Simulation summary

trigonal V₂S₂SeTe in P3m1 by DFT-HSE06 => net magnetic moment μ 0.35 μB/atom
orthorhombic Zn₂CdTe₃ in Cmc2₁ by DFT-r2SCAN => mean atomic volume 30.6 Å3/atom
germanium-III by DFT-HSE06 => calculated Eg (direct) 1.006 eV
rhombohedral Cd₂SeTe in R3m, ε_biax = +3% in the (0001) plane by PET-OMat-S (machine-learned potential) (remark: without LO-TO splitting) => top zone-centre optical mode 161 cm^-1
TiPtP2Cl2 in P2/m by DFT-r2SCAN => mean atomic volume 19.9 Å3/atom
rhombohedral In₄AlP₅ in R3m by DFT-PBE => mean atomic volume 25.2 Å3/atom
rhombohedral GaAl₄P₄As in R3m by DFT-PBEsol => hole effective mass (harmonic mean over directions) 0.322 mₑ
monoclinic sodium metaborate (NaBO₂) in P2₁/c by DFT-HSE06 => calculated Eg (direct) 5.957 eV
baddeleyite-type hafnium oxide, ε_biax = +2% in the (001) plane by DFT-PBEsol (remark: doubtful) => hole effective mass (harmonic mean over directions) 2.293 mₑ
trigonal YGe₂SbTe₅ in P3m1 by HSE03 => calculated E_gap 0.65 eV
molybdenum ditelluride (MoTe₂), sheet, -1% in-plane biaxial strain by DFT (LDA) => conduction band minimum below the vacuum level 3.91 eV
L12 PtAu₃ by DFT-r2SCAN => average Fermi velocity 7.104 10⁵ m/s
GaScN2 in P3m1, on the lattice of GaAlN2 by DFT-HSE06 => calculated E_gap 4.45 eV
monoclinic Li₂TaNbO₆ in C2 by DFT (LDA) => lattice parameter along the a axis 4.985 angstrom, unit-cell edge length b 9.513 angstrom, c-axis length 4.935 angstrom, calculated density 5.592 g cm⁻³, mean nearest-neighbor separation 1.963 angstrom, conventional unit-cell parameter β 103.1 °
rutile germanium dioxide by AM05 => calculated Eg (direct) 1.510 eV [expt.: band gap 4.68 eV (rutile)]
monoclinic Na₂FeS₂O₈ in C2/c by DFT-r2SCAN => largest on-site spin moment 3.690 Bohr magnetons
K2NiF4-type distrontium ruthenate, ε_biax = -2.4% in the (001) plane by LAK => density of states N(E) averaged over approximately EF ± 0.2 eV 0.426 states/eV per atom
tetragonal tungsten triselenide (WSe₃) in P4/ncc, ε_biax = -1% in the (001) plane by GFN1-xTB (tight binding) (remark: doubtful: it relaxed to a cell whose proportions differ from the given one's by over 8%) => calculated E_gap 0.45 eV
trigonal AlB₂As₃ in P3m1, ε_biax = +0.8% in the (0001) plane by DFT (LDA) => calculated E_gap 0.00 eV
rhombohedral Fe₃GaBi in R-3m, ε_biax = +1.6% in the (0001) plane by DFT-PBEsol => net magnetic moment μ 1.29 μB/atom
monoclinic Zr₃Ge₃N₈ in C2 by AM05 => me* 0.67 mₑ
cubic strontium titanate, -2% axial strain in the [110] direction by PW91 => strain energy Es 4.414 meV per atom, applied uniaxial stress (σ > 0 for tension) -5.608 GPa
Sc3InAl2N6 in P4mm, -0.8% biaxial strain in the (001) plane by DFT-PBEsol => calculated E_gap 0.29 eV
tetragonal BiOBr in P4/nmm, -0.75% uniaxial strain along [100] by r2SCAN+D3(BJ) => mean atomic volume 20.9 Å3/atom [expt.: unstrained BiOBr (P4/nmm): volume 20.64 Å³/atom (diffraction)]